Benchmark for NdGa2 (P6/mmm)

Formation energy
- calculated, r2SCAN: -0.815 eV/atom
- expt.: -216.3 kJ/mol, or -0.7473 eV/atom (formation enthalpy, high-temperature direct synthesis calorimetry)

Volume
- calculated, r2SCAN: 22.46 Å³/atom
- expt.: 22.69 Å³/atom (diffraction)
- expt.: 22.55 Å³/atom (diffraction)